Calculated properties

crystal & system & functional & result & experiment \\
\hline
B3 ZnO & (111) plane strained biaxially by -2% & PBE & mean atomic volume 12 A^3/atom & unstrained ZnO (P63mc): volume 11.90 Å³/atom (293 K, diffraction) \\
ZrSnS$_4$ & 2D sheet, lattice parameters set to ZrSnSe$_4$ values & LDA & theoretical minimum direct band gap 0.613 eV & - \\